Calculated properties

formula & symmetry & case & functional & remark & result & lab value \\
\hline
PbMo5Ge6 & P3m1 & - & DFT-PBEsol & doubtful: it includes the strain energy of another functional's geometry & ΔHf 0.38 eV per atom & - \\
Nb2TaHfN4 & Pmm2 & -0.5% (001) biaxial strain & PET-OMat-S (machine-learned potential) & - & atomic volume 11.0 A^3/atom & - \\
AuO2 (gold dioxide) & Fd-3m & - & DFT-PBE & doubtful & atomic volume 17.1 A^3/atom & - \\
Ge5C3 & Cm & -1.5% (001) biaxial strain & DFT-PBEsol & - & atomic volume 14.2 A^3/atom & - \\
InAg2SbO5 & P4mm & - & DFT-r2SCAN & - & ρ 6.814 g/cc; average nearest-neighbor distance ⟨dNN⟩ 2.129 Å; lattice parameter along the a axis 3.980 Å; lattice parameter c 8.190 Å; average first-shell bond length around the Sb site 1.893 Å & - \\
In2TeSe & - & sheet, -2% biaxial strain in its plane & DFT-PBE & - & average nearest-neighbor distance ⟨dNN⟩ 2.762 Å; thickness between the outermost atoms 5.565 Å; minimum first-shell distance around Te 2.831 Å; maximum distance from Te to its first-shell neighbors 2.831 Å & - \\
β-quartz germanium dioxide & P6_222 & - & rigid-ion Morse (force field) & without LO-TO splitting & highest-frequency Γ mode without LO–TO splitting 1048 cm-1 & GeO2 (rutile, P42/mnm): highest zone-centre phonon 870 cm⁻¹ (B2g Raman) \\
Au3CsSe2 & P-3m1 & -0.75% (10-10) biaxial strain & DFT-PBEsol & - & atomic volume 29.4 A^3/atom & unstrained Au3CsSe2 (P-3m1): volume 29.64 Å³/atom (diffraction) \\
CaSrSn2O6 & Amm2 & - & r2SCAN+D3(BJ) & doubtful & orientationally averaged effective hole mass (harmonic average) 1.397 m₀ & - \\
dolomite-type CaB2SnO6 & - & P = 12 GPa & DFT-PBEsol & - & frequency of the lowest Γ-point optical mode (negative values denote imaginary frequencies) 150.4 cm-1; mean high-frequency relative permittivity 3.354; isotropically averaged refractive index n(λ → ∞) 1.831; optical birefringence (extraordinary minus ordinary) -0.140 & CaB2SnO6 (R-3) at ambient pressure: refractive index 1.778 (at 589 nm, in the basal plane, mineral optical data); CaB2SnO6 (nordenskioldine, R-3) at ambient pressure: size of the birefringence 0.118 \\
Zr3HfO8 & C222 & +1.5% (100) biaxial strain & HSE06@PBE & - & calculated VBM–CBM gap 6.05 eV & - \\
InGa4Al3Sb8 & R3m & - & DFT-PBEsol & - & atomic volume 29.6 A^3/atom & - \\
CeGd3O4 & Amm2 & P = 10 GPa & HSEsol & - & calculated VBM–CBM gap 0.00 eV & - \\
AlCu & P-6m2 & +1% uniaxial strain along [1-100] & PET-MAD-S 1.6 (machine-learned potential) & - & energy difference ΔE with respect to the unstrained lattice 0.484 meV atom⁻¹; axial stress under uniaxial loading (tensile positive) 1.229 GPa & - \\
Zn3PBi & Pmm2 & - & DFT-PBEsol & - & DOS within ~0.2 eV of EF 0.248 states/eV per atom & - \\
Al3Ni3Zr2Hf & Amm2 & - & DFT-PBEsol & - & DOS within ~0.2 eV of EF 0.467 states/eV per atom & - \\